orthorhombic CoP
functional: r²SCAN+D4
compression modulus: 206 GPa

hexagonal close-packed Tl
functional: HSEsol
compression modulus: 38 GPa
measured: bulk modulus = 36.6 GPa (isothermal)

rock-salt BaS (Fm-3m, no. 225)
functional: HSE06+D3
compression modulus: 49 GPa
measured: bulk modulus = 55.1 GPa (powder, isothermal, pressure derivative assumed 5.5, static compression)

WB4 (tungsten boride) (P6_3/mmc, no. 194)
functional: PBE0
compression modulus: 316 GPa
measured: WB4 (hexagonal hP10, P63/mmc): bulk modulus = 262.5 GPa (single crystal, 295 K, single-crystal X-ray diffraction under pressure to 54 GPa)